At the MACE-MPA-0 (machine-learned potential) level, HfMoCo₂Si₂ (Pmn2₁, #31) shows a volume of 13.3 Å³ per atom.

At the MACE-MPA-0 (machine-learned potential) level, KScHf₂O₆ (Amm2, #38) shows a volume of 14.1 Å³ per atom.

According to DFT-PBEsol, Ba₂LaNbO₆ (C2/m, #12) has a volume of 15.9 Å³ per atom. Measurements on it find a volume of 16.10 Å³/atom (diffraction).

At the DFT-PBE level, Cd₂Hg₂SeTe₃ (Pmm2, #25) shows a volume of 34.9 Å³ per atom.

According to DFT-r2SCAN, PtCu5 (Cmmm) (-2% uniaxial strain along [001]) has a volume of 12.2 Å³ per atom.

At the PBE+U level, LuVMn₆O₁₂ (C2/m, #12) shows a volume of 10.7 Å³ per atom.

According to MACE-MPA-0 (machine-learned potential), Mg₆GeZnSe₈ (C2/m, #12) has a volume of 21.0 Å³ per atom.

At the revPBE+D3(BJ) level, KCaCO3F (P-6m2) shows a volume of 14.7 Å³ per atom. Measurements on KCaCO3F (P-6m2) find a volume of 14.34 Å³/atom (295 K, diffraction).

At the r²SCAN+D4 level, S (P3₂21, #154) (-0.75% biaxial strain in the (0001) plane) shows a volume of 23.8 Å³ per atom. In the lab, unstrained S (Fddd) shows a volume of 26.15 Å³/atom (293 K, diffraction).

According to SevenNet-0 (machine-learned potential), Sr₂HfTiO₆ (Amm2, #38) (-1% biaxial strain in the (001) plane) has a volume of 13.3 Å³ per atom.

According to SCAN, rock-salt LiCl has a volume of 16.7 Å³ per atom. Experiment gives LiCl (Fm-3m) a volume of 17.00 Å³/atom (diffraction).

At the DFT (LDA) level, AgCuS (Cmcm, #63) shows a volume of 17.0 Å³ per atom. When it is measured, the volume is 18.00 Å³/atom (diffraction).